Simulation summary

## rock-salt SrTe, substitutional zinc impurity at the strontium site, 1 of 16 replaced
AM05 results
calculated largest spacing between adjacent energy levels near the Fermi level: 1.607 eV
calculated ε(lowest unoccupied) − ε(highest occupied): 1.607 eV
expt.: undoped SrTe (Fm-3m): smallest direct gap 3.6 eV (optical spectroscopy)